First-principles data

Calculations on AgInTeSe (No. 24) with the RPA on the volume (on r2SCAN's orbitals) yield an equilibrium volume V_0 within the random phase approximation (RPA) of 30.50 A^3/atom.
With r²SCAN, we obtain for Ti5SnSb2 (No. 140) a density of 6.69 g/cm^3, a decomposition energy ΔE_d (compound minus competing phases) of 0 meV atom⁻¹, an atomisation energy per atom of 4.49 eV atom⁻¹ and a DOS at E_F of 0.88 per eV per atom.
With HSE, we obtain for scheelite-type ZrSiO4 a theoretical smallest direct band-gap energy E_g,dir of 6.08 eV.
With r2SCAN+U+rVV10, we obtain for CaCo4(TeO3)4Br2 (No. 15) an enthalpy of formation of -1.4 eV atom⁻¹.
Calculations on Pd4Al3Ge (No. 146) with r²SCAN yield a bulk elastic modulus of 161 GPa.
With r²SCAN, we obtain for Na2MgGeTe4 (No. 82) a density of 3.85 g/cm^3, a decomposition energy ΔE_d (compound minus competing phases) of 48 meV atom⁻¹ and an atomisation energy per atom of 2.82 eV atom⁻¹.
Calculations on Mn2CoGe (No. 119) with r²SCAN yield an enthalpy of formation of -0.1 eV atom⁻¹.
With HSE, we obtain for Bi2O2(SO4) (No. 15) a theoretical energy band gap of 4.0 eV.
With derived from diffusion Monte Carlo on cohesion (with LDA's fixed nodes) and from the RPA on formation and cohesion (on r2SCAN's orbitals), we obtain for rock salt BaTe (No. 225) an amount by which the random phase approximation underestimates the cohesive energy of 0.22 eV atom⁻¹.
Calculations on Mg2C (Fm-3m) with r²SCAN yield an average volume per atom of 13 A^3/atom.
With r²SCAN, we obtain for Ti3Ta2C5 (C2/m) a net spin moment of 0.0 Bohr magnetons per atom.
Calculations on Co2Te3O8 (No. 15) with r2SCAN+U yield a bulk elastic modulus of 53 GPa. As measured, Co2Te3O8 (C2/c) has a bulk modulus of 40 GPa (powder, synchrotron X-ray diffraction in neon).